First-principles data

r²SCAN run on Be2MoO4 (beryllium molybdenum oxide) (Pnma) finished: G-modulus = 53 GPa, elastic modulus = 134 GPa
r2SCANh run on V2Mo2O11 (vanadium molybdenum oxide) (P1) finished: theoretical band gap = 2.5 eV
HSE06 run on orthorhombic cesium perrhenate finished: theoretical minimum direct energy gap = 5.97 eV, theoretical band gap with SOC = 5.95 eV
r²SCAN run on Ac2O3 (actinium oxide) (Pnma), (101)-oriented surface finished: γ_surf = 0.9 J/m2
r2SCAN, for the best-conducting or the mean polarisation run on Ta-Zn compound Ta6Zn7 (R-3m) (remark: above a zero of ε1 at 1.49 eV that is too damped to count) finished: lowest plasmon energy for the most conductive or the average polarisation = 18.25 eV
r2SCAN+rVV10 run on Rb3As9P2 (Pbcn) finished: mean atomic volume = 32 Å3/atom
G0W0@r2SCAN, with spin-orbit coupling where it matters, averaged at 300 K, over all directions run on 1T-zirconium diselenide finished: G0W0 avg. electron mass m* = 0.57 m_0
HSE06 run on SrTa2N4 (P21) finished: mean atomic volume = 18 Å3/atom
HSE06 run on GeAsTe3 (R-3) finished: theoretical band gap = 1.5 eV
r2SCAN+U run on Th2S3-type titanium(III) oxide (Pnma) finished: mass density = 5.17 g cm⁻³, ΔE vs. competing phases = 63 meV per atom [measured: Ti2O3 (corundum, R-3c): density = 4.574 g/cm³ (298 K, X-ray diffraction)]
MPB, on r2SCAN with the gap of HSE06 run on MoO3 (molybdenum trioxide) (Pbcn) finished: short-wavelength limit of anomalous group-velocity dispersion in a waveguide = 782 nm
r²SCAN run on Cs2LiScF6 (cesium lithium scandium fluoride) (Fm-3m), (111)-oriented surface (remark: perhaps lowered by a distortion) finished: γ_surf = 0.5 J/m2
r2SCAN+rVV10 run on TiPoTe (P3m1) finished: heat of formation = -0.7 eV per atom
HSE06 run on Pt3SnO8 (platinum tin oxide) (P2/m) finished: theoretical band gap = 2.6 eV
r²SCAN run on Cd2ZnAlSi2As5Se (P1), (1-10)-oriented surface finished: γ_surf = 0.6 J/m2
r²SCAN run on ScNb2GeC (Cmcm), spin-orbit: if heavy finished: minimum over directions of the phonon-limited resistivity ρ at 300 K (r2SCAN, with SOC correction if any) = 22.62 uOhm cm, r2SCAN electrical resistivity anisotropy ratio (max/min, including any SOC correction) = 3.04, Ziman resistivity ρ_e-ph at T = 77 K (r²SCAN plus SOC correction, if any) = 4.76 uOhm cm, temperature coefficient of the phonon-limited resistivity at 300 K (r2SCAN, with any spin-orbit correction) = 0.390 % per K, r2SCAN Drude scattering time τ of electrons at 300 K, including any SOC correction = 10.1 fs, plasma frequency ω_p (r²SCAN, with any spin-orbit correction) = 3.58 eV
r2SCAN+rVV10 run on γ-glycine (C2H5O2N) (P31) finished: heat of formation = -0.6 eV per atom [measured: formation enthalpy = -528.6 kJ/mol (298.15 K, Active Thermochemical Tables evaluation)]
HSE06 run on Ca3PtP2 (calcium platinum phosphide) (Pnma) finished: theoretical band gap = 0.4 eV
HSE06+D3 run on 3R-WS2 (R3m), temperature: 300 finished: κ_L along c at 300 K (HSE06, phonon BTE) = 7.31 W/m-K [measured: WS2 (P63/mmc): thermal conductivity = 2.9 W/(m K) (along c, 295 K, frequency-domain thermoreflectance)]
MPB, on r2SCAN+rVV10 with the gap of HSE06 run on Be2SiC2 (Ibca) (remark: the shortest wavelength that was tried) finished: short-wavelength limit of anomalous group-velocity dispersion in a waveguide = 837 nm
r2SCAN+rVV10 run on ordered In0.2Ga0.8S (Pnnm) finished: mass density = 4.11 g cm⁻³, ΔE vs. competing phases = 19 meV per atom, cohesive energy E_c = 3.76 eV per atom
Boltzmann equation in PET-MAD, on a structure that the potential relaxed and DFT didn't run on Sb2Se3 (antimony selenide) (P-3m1), temperature: 300 finished: phonon ⟨Γ/ω⟩ at 300 K (MLIP, BTE) = 12.12 %
r2SCAN+rVV10 run on Os3Te2Se4 (Pbca) finished: magnetization M = 0.0 Bohr magnetons per atom
HSE06 run on Ra3GaN3 (radium gallium nitride) (P63/m) finished: theoretical band gap = 0.5 eV
r2SCAN+rVV10, for the best-conducting or the mean polarisation run on NdTe (Fm-3m) (remark: above a zero of ε1 at 2.11 eV that is too damped to count) finished: lowest plasmon energy for the most conductive or the average polarisation = 10.35 eV
rev-vdW-DF2 run on PdPtSe2 (palladium platinum selenide) (R3m) finished: heat of formation = -0.2 eV per atom
r²SCAN run on MgZrH4 (magnesium zirconium hydride) (R-3m) finished: mean atomic volume = 9 Å3/atom
a thermal average over PBEsol's bands (fitted to HSE06's, with spin-orbit coupling) run on chalcopyrite CuBTe2, carriers: holes finished: HSE06 hole conductivity mass m*_cond = 0.326 m_0
G0W0@r2SCAN (with r2SCAN's spin-orbit coupling added) run on wurtzite indium arsenide (P63mc) finished: theoretical E_g^dir (G0W0+SOC) = 0.30 eV, theoretical G0W0+SOC direct–fundamental gap difference = 0.00 eV
r2SCAN with the gap of HSE06, with independent particles run on ReBr3 (rhenium tribromide) (R-3m) finished: k_film(193 nm) = 1.08, film RI at 193 nm = 1.85
Boltzmann equation in r2SCAN run on LiLaAlSbO6 (P312), temperature: 300, grain: 20 finished: average lattice thermal conductivity at 300 K from the Boltzmann transport equation with r2SCAN = 4.07 W/m-K, lattice thermal conductivity along the least conductive direction at 300 K (BTE, r2SCAN) = 3.88 W/m-K, κ_L,max/κ_L,min at 300 K (r2SCAN, BTE) = 1.15, average phonon linewidth-to-frequency ratio at 300 K from the Boltzmann transport equation with r2SCAN = 2.63 %, relative coherence contribution to the lattice thermal conductivity at 300 K (BTE, r2SCAN) = 9.41 %, r²SCAN κ_l,avg at T = 300 K and grain size d = 20 nm = 2.4 W/m-K
r²SCAN run on TaO(AsO4) (P4/n) finished: ε(0) = 15